Calculated properties

We ran MACE-MPA-0 (machine-learned potential) on TiGe [Cmcm] and found that its volume is 16.0 Å³/atom.
When Ga₅P₃As₂ [I4̄m2] is calculated with HSE06, the calculated smallest direct gap is 2.082 eV. In experiments on GaP0.6As0.4 (alloy, F-43m), the smallest direct gap is 2.16 eV (polycrystal, 1e+17 carriers per cm³, 300 K, electroreflectance).
When V₄GaSnC₂ [P6̄m2] is calculated with r2SCAN+SOC, the energy of formation is -0.49 eV/atom.
When WMoN [Imma] is calculated with HSE06, the calculated band gap is 0.00 eV.
When Al₂B₃N₅ [I4̄m2] is calculated with r2SCAN+D4 (remark: without LO-TO splitting), the top optical phonon is 1144 cm-1.
We ran PBEsol on La₂ZnO₄ [I4/mmm] and found that its elastic constant C13 is 63.88 GPa, its elastic constant C33 is 210.1 GPa, its elastic constant C44 is 39.82 GPa, its Poisson's ratio (Hill average) is 0.315, its longitudinal speed of sound in a polycrystal is 5.607 km/s and its transverse speed of sound in a polycrystal is 2.914 km/s.
We ran r2SCAN+D3(BJ) on Cs₂SnBrCl₃I₂ [Fmm2] (+3% isotropic strain within the (100) plane) (remark: without LO-TO splitting) and found that its top optical phonon is 277 cm-1.
We ran PBEsol on Na₂O [Fm3̄m] and found that its lattice constant a is 5.540 Å, its density is 2.421 g/cm³, its mean distance to the nearest neighbour is 2.399 Å and its mean distance from Na to its 4 nearest neighbours is 2.399 Å. Experiment gives it a = 5.55 Å (fluorite, X-ray diffraction) and a density of 2.395 g/cm³.
When ScPdCuSn [F4̄3m] is calculated with r2SCAN+SOC, the energy of formation is -0.64 eV/atom.
We ran LDA on TaNb₅N₃ [Cm] and found that its density of states within about 0.2 eV of the Fermi level is 0.395 states/eV per atom.
When ZnSnO₃ [C2/m] is calculated with LDA (remark: doubtful), the hole mass (harmonic mean over directions) is 2.788 m_e.
We ran r2SCAN on Mg₃Hg₃Zn₂O₈ [P4mm] and found that its volume is 11.7 Å³/atom.
When Ga2TeSe [P-6m2] is calculated with LDA, the lowest optical phonon at the zone centre (negative if imaginary) is 23.39 cm⁻¹.
When SrBaNI [P-6m2] is calculated with PBEsol, the static permittivity is 22.1.
We ran PBEsol on Zr2Al [I4/mcm] and found that its volume is 20.4 Å³/atom.
We ran LDA on Cd₄STe₃ [Pmn2₁] (remark: doubtful: it includes the strain energy of another functional's geometry) and found that its energy of formation is -0.40 eV/atom.
When RuWO5 [I4mm] is calculated with PBEsol+DMFT, the largest lasting moment of a d shell in the paramagnet is 0.992 μB, the largest instantaneous moment of a d shell is 1.738 μB and the mass enhancement of the quasiparticles is 2.096.
We ran GFN1-xTB (tight binding) on AlB4N5 [I-4m2] (at 2.5 GPa) and found that its calculated band gap is 3.94 eV.
When AlAsGeSe [P3m1] (on the lattice of AlAsSiSe) is calculated with r2SCAN+D3(BJ), the calculated band gap is 0.99 eV.
When BiS2 [C2/c] is calculated with PET-OMat-S (machine-learned potential), the lowest optical phonon at the zone centre (negative if imaginary) is -66.30 cm⁻¹.
We ran HSE06 on MgGa₂GeN₄ [I4̄] and found that its calculated smallest direct gap is 3.304 eV.
When Y2MoWO8 [C2] is calculated with PBEsol, the density of states within about 0.4 eV of the Fermi level is 0.357 states/eV per atom and the highest zone-centre vibration of the computed cell is 795.5 cm⁻¹.
We ran MACE-MPA-0 (machine-learned potential) on Hf₄AgC₂S [P6̄m2] and found that its bulk modulus is 145 GPa.
We ran PBEsol on ZnHfBi [P4/nmm] and found that its elastic constant C33 is 136.0 GPa, its elastic constant C44 is 39.17 GPa, its Poisson's ratio (Hill average) is 0.286, its longitudinal speed of sound in a polycrystal is 3.339 km/s, its transverse speed of sound in a polycrystal is 1.829 km/s and its elastic Debye temperature is 217.7 K.
We ran PET-MAD-S 1.6 (machine-learned potential) on TaRhCu₂ [I4/mmm] and found that its energy of formation is -0.21 eV/atom.
When SrAgI₃Br₃ [P1] is calculated with r2SCAN, the density of states within about 0.4 eV of the Fermi level is 0.322 states/eV per atom.
When In₂AsN [P4/mmm] (under an applied pressure of 6 GPa) is calculated with HSE06 (remark: without LO-TO splitting), the top optical phonon is 284 cm-1.
When TiTaNbRu3 [P4mm] is calculated with r2SCAN+rVV10, the volume is 15.2 Å³/atom.
When BaSiF₆ [Fm3̄m] (+1.5% isotropic strain within the (001) plane) is calculated with PET-MAD-S 1.6 (machine-learned potential), the volume is 20.2 Å³/atom. In the lab, unstrained BaSiF6 (R-3m) shows a volume of 13.08 Å³/atom (diffraction).
We ran MACE-MPA-0 (machine-learned potential) on MgPbSn₄Se₆ [P2/m] and found that its volume is 27.2 Å³/atom.
When CsNa₂YCl₆ [R3] is calculated with PBEsol, the calculated band gap is 5.12 eV.
When Mg₃Zn₂CdCl₆ [C2/m] is calculated with PBEsol (remark: doubtful: it relaxed to a cell whose proportions differ from the given one's by over 8%), the energy of formation is -1.19 eV/atom.